| Compound | Space group | Theory | Volume [Å³/atom] | measured |
|---|---|---|---|---|
| tetragonal AlGaZnSiAs4 | I-4, No. 82 | HSEsol | 21.8 | - |
| cubic BePt4Ir4Si3 | P-43m, No. 215 | r²SCAN | 14.6 | - |
| Cs4Hg3ZnIn2Al2Te12 | C2/c | r²SCAN | 39.5 | - |
| VWO5 | Pnma | r2SCAN+U | 14.9 | - |
| rhombohedral Pb2TiO6Te | R3, No. 146 | HSE | 15.3 | - |
| tetragonal Nb12Ta6Bi4O13 | P4mm, No. 99 | r²SCAN | 15.8 | - |
| rhombohedral Sr9O7 | R-3m, No. 166 | GGA-PBEsol | 20.2 | - |
| TiTa3N4 | Pm-3m | r²SCAN | 10.4 | - |
| monoclinic GeTe2O6 | P21/c, No. 14 | r2SCAN+rVV10 | 14.8 | volume 14.81 Å³/atom (293 K, diffraction) |
| tetragonal Ce2O2Se | I4/mmm, No. 139 | r²SCAN | 19.8 | - |
| ZrTiN | Pmmn | r²SCAN | 14.4 | - |
| orthorhombic Ir2SrO7 | Imma, No. 74 | r²SCAN | 14.1 | - |